Computed values

1. Ti2NbVO8 (space group Cmm2, No. 35), +2.4% uniaxial strain along [010]: MACE-MPA-0 (machine-learned potential) strain energy 4.634 meV per atom, axial stress under uniaxial loading (tensile positive) 5.336 GPa
2. Sr2NbSnO6 (space group C2/m): PBE electronic density of states near the Fermi level (within about 0.2 eV) 0.187 states/eV per atom
3. CaLa2Cu2O6 (space group I4/mmm, No. 139): PBEsol mass per unit volume 6.521 g/cc, mean distance to the closest neighbouring atom 2.099 Å, length of lattice vector a 3.791 Å, unit-cell edge length c 19.17 Å, average distance from the Ca site to its 8 nearest neighbors 2.464 Å; vs experiment: a = 3.834, c = 19.517 Å
4. InGa5P6 (space group Cm, No. 8), +2.4% shear strain between [100] and [001]: PBEsol+D3(BJ) calculated min. direct gap 1.020 eV
5. InGaN2 (space group Cm), -1.5% uniaxial strain along [001]: r2SCAN+D3(BJ) average electron effective mass 0.10 m₀
6. Ti2NbNiSi8 (space group Pmm2, No. 25): PBE atomic volume 14.2 Å³/atom
7. GeSi5 (space group P31m, No. 157): GFN1-xTB (tight binding) lowest zone-center optical phonon frequency (negative if imaginary) 79.86 cm-1
8. CuAu-ordered GaAlN2, -3% uniaxial strain along [001]: WC calculated electronic band gap 2.88 eV
9. MnCoNi2 (space group Pmmm, No. 47), -1.5% uniaxial strain along [001]: MEAM (force field) strain energy 1.651 meV per atom, axial stress under uniaxial loading (tensile positive) -3.180 GPa
10. magnesium zirconate (space group R3c, No. 161): SCAN (remark: doubtful: it includes the strain energy of another functional's geometry) formation energy -3.49 eV atom⁻¹
11. Hf2ZrSe3Te3 (space group P3m1, No. 156), +0.5% biaxial strain in the (0001) plane: LDA+SOC electronic density of states near the Fermi level (within about 0.2 eV) 0.256 states/eV per atom
12. WMoS4 (space group P-6m2, No. 187), -1% uniaxial strain along [11-20]: optB88-vdW atomic volume 18.3 Å³/atom
13. α-Si3N4 (space group P31c), -3.6% biaxial strain in the (0001) plane: PBEsol calculated min. direct gap 5.133 eV; vs experiment: unstrained Si3N4 (P31c): optical gap = 5.6 eV (powder, diffuse reflectance edge)
14. HgZnS2 (space group P3m1, No. 156), -3% uniaxial strain along [11-20]: HSE06@PBE calculated min. direct gap 1.361 eV
15. Cd4SeTe3 (space group I-42m, No. 121), on the lattice of Hg4SeTe3: r2SCAN mean distance to the closest neighbouring atom 2.751 Å, average distance from the Cd site to its 4 nearest neighbors 2.808 Å
16. InGa2AlO6 (space group Cm, No. 8): SevenNet-0 (machine-learned potential) formation energy -2.08 eV atom⁻¹